As measured, unstrained AlMnGe (Cu2Sb type, P4/nmm) has a saturation moment per atom of 0.567 μB. With hybrid DFT (HSE06), we obtain for Cu2Sb-type AlMnGe (-1% biaxial strain in the (110) plane) a net moment of 1.18 μB per atom.
Calculations on CrZnF6 (space group R-3, no. 148) (-1.2% uniaxial strain along [0001]) with PBEsol+U yield a net moment of 0.25 μB per atom.
With PBEsol+SOC, we obtain for V2Cu3Pd3 (space group C222) (remark: not the ground state) a net moment of 0.26 μB per atom.
With r2SCAN+rVV10, we obtain for VGe2I6 (space group C2/m, no. 12) a net moment of 0.33 μB per atom.
Calculations on LaCr2Ge2C (space group P4/mmm) with hybrid DFT (HSE06) yield a net moment of 0.75 μB per atom.
Calculations on V3S2Se4 (space group P-3m1, no. 164) with optB88-vdW yield a net moment of 0.29 μB per atom.
Calculations on tau-AlMn with hybrid DFT (HSE06) yield a net moment of 1.83 μB per atom.
With DFT-PBEsol, we obtain for CrAu2 (space group Fmmm) a net moment of 0.00 μB per atom.
Measurements on MnPt3 (Pm-3m) find a saturation moment per atom of 1.01 μB. Calculations on L12 MnPt3 (space group Pm-3m) with LDA (VWN) yield a net moment of 1.04 μB per atom.
With DFT (r2SCAN), we obtain for CrHfAs2 (space group P-3m1) (+2% biaxial strain in the (0001) plane, other dimensions held) a net moment of 0.00 μB per atom.
With hybrid DFT (HSE06), we obtain for Mn5Mg2Se2Te5 (space group R3m, no. 160) (remark: not the ground state) a net moment of 1.79 μB per atom.
With DFT-PBEsol, we obtain for Au6VTa (space group Cmmm, no. 65) a net moment of 0.25 μB per atom.
Calculations on Cs2NiO2 (space group I4/mmm) with PBEsol+SOC yield a net moment of 0.40 μB per atom.
With BEEF-vdW, we obtain for PbVO2 (space group R-3m, no. 166) a net moment of 0.45 μB per atom.
With mBEEF, we obtain for MoLiCs2F6 (space group Fm-3m, no. 225) a net moment of 0.30 μB per atom.
With DFT-PBEsol, we obtain for Nb4Co5Ir3 (space group P2/m) (remark: doubtful) a net moment of 0.10 μB per atom.
With r2SCAN+rVV10, we obtain for CoSc3 (space group P6_3/mmc, no. 194) (on the lattice of Sc3Sn) a net moment of 0.24 μB per atom.
With WC, we obtain for FeCuO (space group P4/nmm) (remark: not the ground state) a net moment of 1.02 μB per atom.
When FeGe (B20, P213) is measured, the saturation moment per atom is 0.5 μB (bulk, field-saturated helimagnet). With LAK, we obtain for B35 FeGe a net moment of 1.20 μB per atom.
Calculations on RhLi3O4 (space group Cmmm, no. 65) with vdW-DF2 (remark: not the ground state) yield a net moment of 0.23 μB per atom.
With DFT (LDA), we obtain for CoTiGe (space group P-62m, no. 189) (-3.6% uniaxial strain along [11-20], other dimensions held) a net moment of 0.00 μB per atom.
With AM05, we obtain for NiCr2 (space group Fd-3m, no. 227) (on the lattice of Cr2Ir) a net moment of 0.00 μB per atom.
With HISS, we obtain for PtIrNiV (space group Pmmm, no. 47) a net moment of 0.59 μB per atom.
Calculations on Zn2CdCu3O6 (space group P3m1, no. 156) with AM05+U (remark: doubtful) yield a net moment of 0.24 μB per atom.
With hybrid DFT (HSE06), we obtain for ZnCu3MnHf (space group R3m, no. 160) (remark: not the ground state) a net moment of 0.67 μB per atom.
With optB88-vdW, we obtain for VMoSe3Te (space group P3m1) a net moment of 0.15 μB per atom.
Calculations on CoPt2Ni2 (space group I4mm) with DFT (LDA) yield a net moment of 0.72 μB per atom.
Calculations on Pt9FeMn2 (space group P-3m1, no. 164) with optB88-vdW yield a net moment of 1.06 μB per atom.
Calculations on VNi2Si2 (space group I4/mmm) with optB86b-vdW yield a net moment of 0.19 μB per atom.
With PBEsol+SOC, we obtain for CrY2N (space group R-3m, no. 166) a net moment of 0.93 μB per atom.
Calculations on Co2Ni4In2BC (space group I4/mmm) with SOGGA11 yield a net moment of 0.13 μB per atom.
Calculations on Cd3Ti4 (space group P6/mmm, no. 191) with hybrid DFT (HSE06) yield a net moment of 0.24 μB per atom.